Calculated properties

Crystal & Symmetry & Method & Result & lab value \\
\hline
KYbW$_2$O$_8$ & No. 15 & rVV10 & spin moment of Yb 0.88 μB & - \\
YbAgGe & No. 189 & revTPSS & spin moment of Yb 0.00 μB & ordered moment = 1.62 μB (for Yb, neutron diffraction) \\
Yb-211 (BaYb$_2$CuO$_5$) & - & r2SCAN+D3 & spin moment of Yb 0.93 μB; spin moment of Cu 0.60 μB & - \\
pyrochlore Yb$_2$Ti$_2$O$_7$ & - & r2SCAN0 & spin moment of Yb 0.98 μB & ordered moment = 0.87 μB (for Yb, neutron powder diffraction) \\
zircon-type YbVO$_4$ & - & PBE+D3 & spin moment of Yb 0.84 μB & - \\
spinel Yb$_2$CdS$_4$ & - & r2SCAN0 & spin moment of Yb 0.99 μB & - \\
NaYbP2S6 & P-1 & PBE0 & spin moment of Yb 0.98 μB & - \\
LiYbW$_2$O$_8$ & No. 13 & r2SCAN+D4 & spin moment of Yb 0.94 μB & - \\
YbAs & No. 225 & BEEF-vdW & spin moment of Yb 0.00 μB & ordered moment = 0.85 μB (for Yb) \\
zircon-type YbPO$_4$ & - & HSE & spin moment of Yb 0.99 μB & - \\